formula, space group, method, remark, top zone-centre optical mode [cm^-1], expt.
PbCd2ZnSe4, "Cm, #8", PET-MAD-S 1.6 (machine-learned potential), without LO-TO splitting, 216, -
La5Ag4, "C2/m, #12", PET-OMat-S (machine-learned potential), without LO-TO splitting, 129, -
NaIn2I3, "Immm, #71", DFT-PBEsol, without LO-TO splitting, 130, -
SrAu5Zn, "I-4m2, #119", PET-MAD-S 1.6 (machine-learned potential), without LO-TO splitting, 171, -
TiMoAl4, "Imma, #74", MACE-MPA-0 (machine-learned potential), without LO-TO splitting, 361, -
ordered Hf0.5Zr0.25Ti0.25N, "P3m1, #156", PET-OMAD-S (machine-learned potential), without LO-TO splitting, 657, -
Au8CuGe2, C2/m, DFT (r2SCAN), without LO-TO splitting, 182, -
MgCd2SSe2, "Immm, #71", DFT-PBEsol, without LO-TO splitting, 225, -
ordered Rb0.6Li0.4I, "Immm, #71", DFT-PBEsol, without LO-TO splitting, 307, -
Rb4IrO4, "I4/m, #87", DFT-PBEsol, not the ground state; without LO-TO splitting, 677, -
BaRhPdBi2, "P21/m, #11", DFT-PBEsol, without LO-TO splitting, 171, -
YPt2Ge, "P63/mmc, #194", DFT-PBEsol, without LO-TO splitting, 193, -
ordered In0.5Al0.5P0.5Sb0.5, "Cc, #9", PET-OMat-S (machine-learned potential), without LO-TO splitting, 408, -
NbSn2S6, "R-3, #148", rVV10, without LO-TO splitting, 321, -
Y5ScN6, "C2/m, #12", PET-OMat-S+D3(BJ) (machine-learned potential), without LO-TO splitting, 577, -
In4AlN3P2, "R3m, #160", PET-OMat-S (machine-learned potential), without LO-TO splitting, 690, -
BiSeI, "P21/m, #11", rVV10, without LO-TO splitting, 164, "BiSeI (Pnma): highest zone-centre phonon 181 cm⁻¹ (film, Raman)"
CoPt4, R-3m, DFT-PBEsol, without LO-TO splitting, 266, -
MgHfSb, P4/nmm, DFT (LDA), without LO-TO splitting, 260, -
Ti2Ru3Ni2Al3, "P4mm, #99", PET-OMat-S (machine-learned potential), without LO-TO splitting, 391, -
Ag2CuAl4, "Imm2, #44", DFT-PBEsol, without LO-TO splitting, 312, -
Pd6SnTe2, P-62m, SevenNet-l3i5 (machine-learned potential), without LO-TO splitting, 188, -
Sr3ZnIn, Cmcm, PET-OMat-S (machine-learned potential), without LO-TO splitting, 115, -
Y2Nb2C3, "C2/m, #12", MACE-MPA-0 (machine-learned potential), without LO-TO splitting, 570, -